Calculated properties

- TiTaO4 (Cmmm, No. 65), -2% axial strain in the [010] direction: CHGNet 0.3.0 (machine-learned potential) energy difference ΔE with respect to the unstrained lattice 2.744 meV per atom, uniaxial normal stress (compression negative) -3.542 GPa
- Mg2PCl (R3m, No. 160): SevenNet-l3i5+D3(BJ) (machine-learned potential) cell volume per atom 23.9 Å³ per atom
- MgCdZn2Se4 (Pm): PBE calculated band gap E_g 1.10 eV
- NaLaZr2O6 (Pmma, No. 51), (010) in-plane biaxial strain of +2.4%: CHGNet 0.3.0 (machine-learned potential) cell volume per atom 14.3 Å³ per atom
- TiAl2 (Cmmm), -1% uniaxial strain along [010]: PET-OMAD-S (machine-learned potential) energy difference ΔE with respect to the unstrained lattice 0.743 meV per atom, uniaxial normal stress (compression negative) -1.461 GPa
- β-Si3N4 (P63/m), +2.4% biaxial strain in the (0001) plane: HSE06 calculated direct band gap 5.955 eV; vs measured: unstrained Si3N4 (cubic spinel, Fd-3m): band gap 4.8 eV (powder, soft X-ray absorption and emission spectroscopy)
- Th2BiN2 (I4/mmm, No. 139): PET-OMat-S (machine-learned potential) cell volume per atom 23.7 Å³ per atom; vs measured: volume 22.62 Å³/atom (diffraction)
- HfTiN2 (P-6m2, No. 187): LDA electronic density of states near the Fermi level (within about 0.2 eV) 0.848 states/eV per atom, maximum spin magnetic moment on a single atom 0.000 μB
- theta-Al2O3 (C2/m), +4.5% uniaxial strain along [010], other dimensions held: rigid-ion Morse (force field) energy difference ΔE with respect to the unstrained lattice 19.94 meV per atom, uniaxial normal stress (compression negative) 15.13 GPa
- La2CoZrO6 (P4/mmm, No. 123), same cell size and shape as La2CoTiO6: PBEsol magnetization M 0.03 μB per atom
- Sr2TiTaO6 (P4/mmm, No. 123): PBEsol electronic density of states near the Fermi level (within about 0.2 eV) 0.199 states/eV per atom
- Cu2InAlS4 (I-4), -1% biaxial strain in the (001) plane: PET-OMat-S (machine-learned potential) cell volume per atom 20.0 Å³ per atom